Simulation summary

* Ge3Sn3N8 (R-3m): PBE+D3(BJ) hole eff. mass (directional harmonic avg.) 0.717 m_e
* rutile TiO₂ (P4₂/mnm), -1.5% biaxial strain in the (001) plane: DFT-PBEsol volume per atom 10.1 Å3/atom [experimental value: unstrained TiO2 (P42/mnm): volume 10.41 Å³/atom (diffraction)]
* cubic KNbO₃, -1% biaxial strain in the (001) plane: DFT-PBE volume per atom 12.9 Å3/atom [experimental value: unstrained KNbO3 (P4mm): volume 12.98 Å³/atom (diffraction)]
* ordered Hf₀.₅Ti₀.₅B (Pmc2₁): DFT-PBEsol formation energy from the elements -0.82 eV per atom
* MgEr (Pm3̄m): DFT (LDA) DOS within ~0.2 eV of E_F 6.018 states/eV per atom, average Fermi velocity 0.580 10⁵ m/s, DOS spin polarization near E_F -85.67 %, largest atomic spin magnetic moment 2.340 μB
* zinc-blende AlP: DFT-PBE volume per atom 20.9 Å3/atom
* Ir2NiGe2Si (P3m1): DFT-r2SCAN (remark: doubtful: it includes the strain energy of another functional's geometry) formation energy from the elements -0.07 eV per atom
* Pb2Si3 (Cm): PET-MAD-S 1.6 (machine-learned potential) polycrystalline shear modulus in the Voigt-Reuss-Hill approximation 29.06 GPa, Hill Young's modulus E_H 74.25 GPa